## tetragonal Cs4PuO5 (I4)
r²SCAN+rVV10 results
calculated electronic band gap: 1.34 eV

## monoclinic Y5UN6 (C2/m)
r2SCAN meta-GGA results
calculated electronic band gap: 0.00 eV

## monoclinic Zn2Ge2As3P (C2)
GW (G₀W₀@r²SCAN) results
calculated electronic band gap: 1.37 eV

## triclinic K4InO3 (P-1)
HSE06 hybrid DFT results
calculated electronic band gap: 2.64 eV

## CaRhAsO6 (P-31c)
HSE06 hybrid DFT results
calculated electronic band gap: 1.10 eV

## triclinic C18H16Cl2N4Pd (P-1)
HSE06 hybrid DFT results
calculated electronic band gap: 4.08 eV

## Ni4Se3S (Pmn21)
HSE06 hybrid DFT results
calculated electronic band gap: 0.00 eV

## monoclinic Cu2HfSeS2 (C2/m)
HSE06 hybrid DFT results
calculated electronic band gap: 1.14 eV

## LiHf(CO3)(PO4) (Pmn21)
HSE06 hybrid DFT results
calculated electronic band gap: 7.04 eV

## triclinic C17H18N2O (P-1)
HSE06 hybrid DFT results
calculated electronic band gap: 3.56 eV

## Li3Nd3W2O12 (Ia-3d)
HSE06 hybrid DFT results
remark: 4f levels left out
calculated electronic band gap: 4.80 eV

## monoclinic Sc3CSeF (P21/m)
HSE06 hybrid DFT results
calculated electronic band gap: 0.00 eV

## Cu5NiS4 (Pmmn)
HSE06 hybrid DFT results
calculated electronic band gap: 0.00 eV

## Ta3SBr6Cl (P3m1)
HSE06 hybrid DFT results
calculated electronic band gap: 1.59 eV

## orthorhombic K5RhO4 (Pmmn)
r2SCAN meta-GGA results
calculated electronic band gap: 0.68 eV

## rhombohedral Na2PbHgBr6 (R3)
HSE06 hybrid DFT results
calculated electronic band gap: 2.71 eV

## BaSe3 (C2/m)
HSE06 hybrid DFT results
calculated electronic band gap: 0.00 eV
measured: BaSe3 (P-421m): band gap 1.6 eV (powder, optical absorption edge)

## orthorhombic AgAuF3 (Pmmn)
r2SCAN meta-GGA results
calculated electronic band gap: 0.39 eV

## triclinic C13H14N4O3S (P-1)
HSE06 hybrid DFT results
calculated electronic band gap: 4.14 eV

## monoclinic In2GaI8 (C2/m)
HSE06 hybrid DFT results
calculated electronic band gap: 0.63 eV

## Cu3Mn3O8 (R-3m)
HSE06 hybrid DFT results
calculated electronic band gap: 0.32 eV

## CoF3 (C2/c)
r²SCAN+U results
calculated electronic band gap: 2.44 eV

## monoclinic Cs3La2AcSe6 (C2/m)
HSE06 hybrid DFT results
calculated electronic band gap: 3.00 eV

## Mn2HfGe4O12 (P4/nbm)
HSE06 hybrid DFT results
calculated electronic band gap: 3.34 eV

## tetragonal Pt5GaP (P4/mmm)
HSE06 hybrid DFT results
calculated electronic band gap: 0.00 eV

## orthorhombic SrCa3Ge2 (Pmc21)
HSE06 hybrid DFT results
calculated electronic band gap: 0.82 eV

## orthorhombic Mg(NH3)2Cl2 (Imma)
HSE06 hybrid DFT results
calculated electronic band gap: 6.41 eV

## tetragonal Cs2VBr2Cl4 (I4/mmm)
r²SCAN+U+rVV10 results
calculated electronic band gap: 0.90 eV

## rhombohedral GdTa6Cl18 (R-3)
r²SCAN+rVV10 results
calculated electronic band gap: 0.22 eV

## monoclinic ScNpCl6 (C2/m)
r²SCAN+rVV10 results
calculated electronic band gap: 1.54 eV

## KZnPuO5 (C2/c)
HSE06 hybrid DFT results
calculated electronic band gap: 2.75 eV

## triclinic C14H20N6NiS4 (P-1)
HSE06 hybrid DFT results
calculated electronic band gap: 2.09 eV